First-principles data

IrTiHf2O8 in Cmm2, No. 35 by r²SCAN => cell volume per atom 12 Å³ per atom
NbCoC2 in P4/mmm by GGA-PBEsol => cell volume per atom 10 Å³ per atom
Pt8Hf in I4/mmm, No. 139 by r²SCAN => cell volume per atom 16 Å³ per atom
Pd4Te in P-421c by SevenNet-l3i5 (machine-learned potential) => cell volume per atom 18 Å³ per atom
InY3S in Cmcm, No. 63 by GGA-PBEsol => cell volume per atom 25 Å³ per atom
Nb4Au in C2/m by r²SCAN+rVV10 => cell volume per atom 18 Å³ per atom
Au5Cu in P-62m by r²SCAN+SOC => cell volume per atom 17 Å³ per atom
TlHgCl3 in Pnma by GGA-PBEsol => cell volume per atom 27 Å³ per atom
Cs4Ba2Cl4IBr3 in Amm2 by r²SCAN => cell volume per atom 47 Å³ per atom
TiHfBa2S6 in P4mm, No. 99 by SevenNet-l3i5 (machine-learned potential) => cell volume per atom 24 Å³ per atom
PdNi11Ta2Ca2 in I4/mmm, No. 139 by r²SCAN => cell volume per atom 13 Å³ per atom
Cd2YAg in Imm2 by r²SCAN => cell volume per atom 22 Å³ per atom
SnZnZrMg in P-1, No. 2 by GGA-PBEsol => cell volume per atom 19 Å³ per atom
Ag6RbCsTeS3 in Cm, No. 8 by r²SCAN => cell volume per atom 32 Å³ per atom
bcc tungsten by EAM (force field) => cell volume per atom 16 Å³ per atom [measured: volume 15.85 Å³/atom (diffraction)]
rubidium calcium fluoride in P4/mbm, No. 127 by HSE => cell volume per atom 18 Å³ per atom [measured: RbCaF3 (Pm-3m): volume 17.56 Å³/atom (diffraction)]
PbIn2CaBr6 in R3, No. 146 by GGA-PBEsol => cell volume per atom 36 Å³ per atom
nickel in Fm-3m, No. 225 by EAM (force field) => cell volume per atom 11 Å³ per atom [measured: volume 10.94 Å³/atom (diffraction)]
NiPd2 in I4/mmm, No. 139 by MACE-MPA-0 (machine-learned potential) => cell volume per atom 14 Å³ per atom
Hg3BeTe4 in P-43m, No. 215 by SevenNet-0 (machine-learned potential) => cell volume per atom 33 Å³ per atom
CuSrSeF in P4/nmm, No. 129 by GGA-PBEsol => cell volume per atom 18 Å³ per atom [measured: volume 18.25 Å³/atom (diffraction)]
Ge2ZnO2Cl2 in P-1 by r²SCAN+rVV10 => cell volume per atom 17 Å³ per atom
Cu4YAs2 in P42/mnm, No. 136 by PET-OMAD-S (machine-learned potential) => cell volume per atom 15 Å³ per atom
Fe3Si in P63/mmc by rVV10 => cell volume per atom 11 Å³ per atom [measured: Fe3Si (Fm-3m): volume 11.24 Å³/atom (diffraction)]